Simulation summary

vanadium monoxide (VO) in P3m1 | r2SCAN+U | maximum on-site magnetic moment 2.18 Bohr magnetons | magnetic polarization J 0.00 T | energy of the lowest non-ferromagnetic order relative to the ferromagnetic state -312 meV per magnetic atom
barium magnesium bismuth antimonide Ba₅MgBi₂Sb₂ in Cm | HSE | calculated smallest valence-to-conduction band separation at the same k-point 1.17 eV | density ρ 5.19 g/cm³ | energy relative to the most stable decomposition products 58 meV per atom
Gd2Mg2PdAg3 in Pn-3m | GGA-PBE | V/N 21 Å^3/atom
Ni-Zn-Sn compound Ni₆ZnSn in P6̄m2 | r²SCAN | V/N 12 Å^3/atom
cesium hydride (CsH) in P6₃/mmc | r²SCAN | V/N 39 Å^3/atom [measured: CsH (Fm-3m): volume 32.40 Å³/atom (diffraction)]
Na3MgNbO5 in P-1 | r²SCAN | ΔE_f -2.5 eV atom⁻¹
CaCO3 in Ama2 | PBE0 | ΔE_f -2.3 eV atom⁻¹ [measured: CaCO3 (R-3c): formation enthalpy -288.4 kcal/mol (298 K)]
francium cesium selenide FrCsSe₂ in P6₃/mmc | HSE | calculated bandgap 2.0 eV
thorium uranium oxide Th₃UO₈ in Cmmm | r²SCAN (remark: the magnetic order is undecided) | maximum on-site magnetic moment 1.73 Bohr magnetons | magnetic polarization J 0.13 T | energy of the lowest non-ferromagnetic order relative to the ferromagnetic state 0.0 meV per magnetic atom
Tl8Sb3S9 in Cm | r2SCAN+rVV10 | calculated bandgap 0.0 eV
BaFeAlO4 in P63 | r2SCAN+U | calculated bandgap 3.6 eV
Na₅B₃O₆(C₂O₄) in P1̄ | HSE | calculated smallest valence-to-conduction band separation at the same k-point 5.56 eV